Simulation summary

NaAl(CO3)(OH)2 in Imma
functional: r2SCAN
average volume per atom: 9.7 A^3/atom
expt.: volume = 9.84 Å³/atom (diffraction)